Simulation summary

According to PBE+U, SnZn3Fe8O16 [P-4m2] has a net magnetic moment of 0.0 μB per atom.

At the DFT (PBEsol) level, CdMn2Te3 [P3m1] (uniaxial [0001] strain of -2%) shows a net magnetic moment of 0.0 μB per atom.

At the SCAN level, MnB2 [P6/mmm] (strained +4.5% in shear between [11-20] and [0001]) (remark: not the ground state) shows a net magnetic moment of 0.7 μB per atom. Experimentally, unstrained MnB2 (P6/mmm) has a saturation moment per atom of 0.19 μB (per Mn atom, corrected for Mn3B4 impurity).

According to hybrid DFT (HSE06), CrTiCN [Cm] (+2.4% isotropic strain within the (001) plane) has a net magnetic moment of 0.0 μB per atom.

At the HSE06+D3(BJ)-ATM level, VSiO4 [I41md] shows a net magnetic moment of 0.2 μB per atom.

According to DFT (PBEsol), a sheet of Ge2MnS4 has a net magnetic moment of 0.4 μB per atom.

At the RPBE level, Y2MoN2O2 [P-6m2] shows a net magnetic moment of 0.1 μB per atom.

At the DFT-LDA level, FeIr2NbO8 [Imm2] shows a net magnetic moment of 0.1 μB per atom.

According to DFT (PBE), Ba2FeTaO6 [P4/mmm] (uniaxial [100] strain of -1.2%) (remark: not the ground state) has a net magnetic moment of 0.4 μB per atom.

According to DFT (PBEsol), Co3Cu3Cd2N2 [P-4m2] (+0.8% isotropic strain within the (001) plane) has a net magnetic moment of 0.2 μB per atom.

At the WC level, MnNbP2 [P-3m1] shows a net magnetic moment of 0.5 μB per atom.

According to LAK, FePd [R-3m] (-3% isotropic strain within the (0001) plane) has a net magnetic moment of 1.6 μB per atom. Experiment gives unstrained Fe0.5Pd0.5 (alloy, Fm-3m) a saturation moment per atom of 1.604 μB.

At the RPBE level, Y2FeAlO6 [P4/mmm] (under 12 GPa) shows a net magnetic moment of 0.2 μB per atom.

At the hybrid DFT (HSE06) level, tetragonal perovskite SrRuO3 [I4/mcm] shows a net magnetic moment of 0.4 μB per atom. Measurements on SrRuO3 (GdFeO3-type orthorhombic perovskite, Pnma) find a saturation moment per atom of 0.32 μB (approximate).

At the DFT (PBEsol) level, MnFePtNi [Pmmm] (+3% biaxial strain in (010), no Poisson relaxation) (remark: not the ground state) shows a net magnetic moment of 1.6 μB per atom.

According to DFT (PBEsol), MnSnSe3 [R3] (spins antiparallel between neighbouring (0001) planes) has a net magnetic moment of 0.2 μB per atom.

According to hybrid DFT (HSE06), Ba2OsGaO6 [Fm-3m] (remark: not the ground state) has a net magnetic moment of 0.3 μB per atom.

At the DFT (PBEsol) level, Sr2FeNbO6 [P4/mmm] shows a net magnetic moment of 0.3 μB per atom.

At the PBE+U level, ZnVCrO4 [Imma] shows a net magnetic moment of 0.0 μB per atom.

At the DFT (r2SCAN) level, Ba3CoPtO6 [C2/c] shows a net magnetic moment of 0.3 μB per atom.

At the DFT (PBE) level, Mn6Pt5Ni [Pmmm] shows a net magnetic moment of 2.2 μB per atom.

According to LAK, WMoO4 [P21/c] (at the lattice parameters of WVO4) has a net magnetic moment of 0.1 μB per atom.

According to PBE+D3(BJ), TiReSe4 [P-6m2] (at the lattice parameters of WReSe4) (remark: doubtful) has a net magnetic moment of 0.1 μB per atom.

According to DFT (PBE), TiMoN2 [P3m1] has a net magnetic moment of 0.1 μB per atom.

According to vdW-DF-C09, ScFeO3 [R3m] has a net magnetic moment of 0.5 μB per atom.

According to DFT (PBE), MnCoNi6 [P4/mmm] (strained +4.5% in shear between [100] and [001]) has a net magnetic moment of 1.1 μB per atom.

At the DFT (PBE) level, NbCoAl2 [P4/mmm] (remark: doubtful) shows a net magnetic moment of 0.2 μB per atom.

According to PBE+D3(BJ), VSSe [P-6m2] has a net magnetic moment of 0.3 μB per atom.

At the SCAN level, WVS4 [P-6m2] (-1% biaxial strain in the (0001) plane) shows a net magnetic moment of 0.2 μB per atom.

According to DFT (r2SCAN), CrMnSi2 [Pmn21] (at the lattice parameters of TiMnSi2) has a net magnetic moment of 1.1 μB per atom.

According to PBE+U, EuNi2Al3 [Cmcm] has a net magnetic moment of 1.2 μB per atom.

At the DFT (r2SCAN) level, VMoTe2 [P-3m1] (remark: doubtful) shows a net magnetic moment of 0.3 μB per atom.